Calculated properties

## La$_6$AgAuO$_{12}$ (lanthanum silver gold oxide) [C2/m]
HSE06 hybrid DFT results
computed energy band gap: 2.53 eV

## Sc$_3$Zr intermetallic [P-6m2]
DFT (PBEsol) results
computed energy band gap: 0.00 eV

## gallium(I) tetrachloroaluminate [P2$_1$/c]
HSE12 results
computed energy band gap: 5.53 eV

## ZrIrAs (zirconium iridium arsenide) [P-62m], (10-10) surface, 22.7 Å thick film
DFT (PBEsol) results
computed energy band gap: 0.00 eV

## YWN$_3$ (yttrium tungsten nitride) [C2/m], (010) surface, 5.3 Å thick film
HSE12s results
computed energy band gap: 1.43 eV

## BaAu$_6$Ge (barium gold germanide) [R-3m], (11-20) surface, 10.2 Å thick film
r2SCAN meta-GGA results
computed energy band gap: 0.00 eV

## Ba2Ca2P2O [I4/mmm]
optB88-vdW results
computed energy band gap: 0.59 eV

## MgHfBi, (100) film, about 11 Å thick ({110} on the underlying tetragonal axes), with Al for the outermost Mg
DFT (PBEsol) results
computed energy band gap: 0.00 eV

## CaLaPd$_4$Ga$_2$ intermetallic [P-6m2]
HSE06 hybrid DFT results
computed energy band gap: 0.00 eV

## Zr$_4$FeGa intermetallic [P4/mcc]
HISS results
computed energy band gap: 0.00 eV

## RuSnSe [P21/c], (010) surface, 9.4 Å film
DFT (PBEsol) results
computed energy band gap: 0.00 eV

## Sc$_4$Pt$_2$CuZn intermetallic [R-3m], (11-20) surface, 4.6 Å thick film
DFT (PBEsol) results
computed energy band gap: 0.00 eV

## beryllium nitride [P6$_3$/mmc], (10-10) surface, 9.8 Å thick film
N12-SX results
computed energy band gap: 3.98 eV
expt.: Be3N2 (Ia-3): band gap 3.8 eV (film, ellipsometry)

## Mg2Ga [R32]
HSE12 results
computed energy band gap: 0.00 eV

## BaCaMg$_4$Au$_6$ intermetallic [I4/mmm]
HSE06 hybrid DFT results
computed energy band gap: 0.00 eV

## Sn$_2$Te$_3$ (tin telluride) [R-3m], free-standing 2D crystal, 3L
MS1 results
computed energy band gap: 0.00 eV